Simulation summary

Compound, Space group, Case, experiment, Theory, Remark, Result
InGaO3, Cm, -1.6% uniaxial strain along [001], -, DFT (PBEsol), -, maximum first-shell bond length around oxygen 2.197 angstrom; average strain perpendicular to the loading direction 0.875 %
rhombohedral ordered Ge1.5Si1.5N4, R3, -, -, MACE-MPA-0+D3(BJ) (machine-learned potential), -, lowest ω_opt(Γ) (< 0 if imaginary) 167.6 cm^-1
trigonal Na3B2V3O12, P31m, -, -, DFT (r2SCAN), -, maximum local spin moment 0.000 μB
V3PdCu3Mg, P4mm, +1.2% biaxial strain in the (001) plane, -, DFT (PBEsol), -, unit cell dimension a 3.811 angstrom; length of lattice vector c 7.350 angstrom; D_calc 7.376 g/cm3; nearest-neighbor distance averaged over all atoms 2.567 angstrom; shortest Mg–X distance (X in the first shell) 2.568 angstrom; maximum first-shell bond length around magnesium 2.789 angstrom
rhombohedral Ru4Ge3C, R3, -, -, PET-MAD-S 1.6+D3(BJ) (machine-learned potential), without LO-TO splitting, highest-frequency Γ mode without LO–TO splitting 633 cm^-1
tetragonal potassium lithium telluride KLiTe, P4/nmm, "+3% biaxial strain in the (001) plane, other dimensions held", -, WC, -, electron band mass 0.24 m_0
orthorhombic barium strontium zirconium oxide BaSrZr2O6, Pmm2, -, -, DFT (r2SCAN), doubtful, hole conductivity effective mass (directional harmonic mean) 1.348 m_0
Mg3Sb2, P-3m1, -2.25% biaxial strain in the (0001) plane, "unstrained Mg3Sb2 (α, P-3m1): band gap = 0.82 eV (298 K)", GW (G0W0@PBEsol), -, calculated E_gap 0.68 eV
orthorhombic intermetallic MnFe2Co2, Fmmm, +2.25% biaxial strain in the (001) plane, -, MACE-MPA-0 (machine-learned potential), doubtful: it relaxed to a cell whose proportions differ from the given one's by over 8%, E_strain 8.036 meV atom⁻¹; mean in-plane stress (negative in compression) 4.797 GPa
cubic intermetallic Ir3Pb, Pm-3m, -, -, rev-vdW-DF2, doubtful, average v_F 2.119 10⁵ m/s
tetragonal ordered Sn0.5Ge0.5S, P4/mmm, -, -, DFT (PBEsol), -, bulk modulus B 65 GPa
Mo4SeS7, Cm, -, -, PBE+D3(BJ), -, mean atomic volume 17.6 A^3/atom
MoSSe, P63mc, +1.5% biaxial strain in the (0001) plane, -, DFT-LDA, -, calculated lowest direct band-gap energy E_dir 1.495 eV
trigonal ordered Mg0.25Zn0.75Se, P3m1, -, -, DFT (PBEsol), -, hole conductivity effective mass (directional harmonic mean) 0.275 m_0
trigonal Sc2Ge2S5, P-3m1, -, -, LDA (VWN), -, electron band mass 0.35 m_0
orthorhombic Co2CS, Pmn21, "-1.5% biaxial strain in the (010) plane, other dimensions held", -, SevenNet-l3i5 (machine-learned potential), doubtful: it relaxed to a cell whose proportions differ from the given one's by over 8%, E_strain 4.590 meV atom⁻¹; mean in-plane stress (negative in compression) -4.554 GPa
triclinic Zn4SnGeSi2N8, P1, -3% uniaxial strain along [100], -, DFT (PBE), -, mean atomic volume 11.5 A^3/atom
TiSiO4, F-43m, started as F-43m, -, PBE+U, -, arithmetic mean of the Voigt and Reuss shear moduli 24.21 GPa; isotropic Young's modulus in the Voigt–Reuss–Hill (VRH) scheme 67.53 GPa; second-order elastic constant C11 127.5 GPa; second-order elastic constant C12 96.35 GPa; second-order elastic constant C44 32.53 GPa
monoclinic indium gallium aluminum arsenide InGa2Al2As5, Cm, +1% biaxial strain in the (001) plane, -, DFT (PBE), -, electron band mass 0.04 m_0
trigonal ordered HfS1.5Te0.5, P3m1, -, -, PBE+rVV10L, -, "near-Fermi-level density of states (DOS, window half-width ≈ 0.2 eV) 0.415 states/eV per atom"
orthorhombic Ga3AlAs3Sb, Pmm2, -, -, WC, -, calculated lowest direct band-gap energy E_dir 0.457 eV
α-Co, P63/mmc, -, volume = 11.07 Å³/atom (diffraction), PET-OMat-S (machine-learned potential), -, mean atomic volume 10.8 A^3/atom
TiWO5, I4mm, on the lattice of SnWO5, -, DFT (PBE), -, nearest-neighbor distance averaged over all atoms 1.897 angstrom; mean Ti-site bond distance (CN = 5) 1.965 angstrom
trigonal GeSSe, P3m1, -, GeSSe (α): density = 4 g/cm³, PBE+D3(BJ), -, D_calc 4.904 g/cm3; nearest-neighbor distance averaged over all atoms 2.494 angstrom; unit cell dimension a 3.498 angstrom; length of lattice vector c 11.73 angstrom; mean Ge-site bond distance (CN = 6) 2.494 angstrom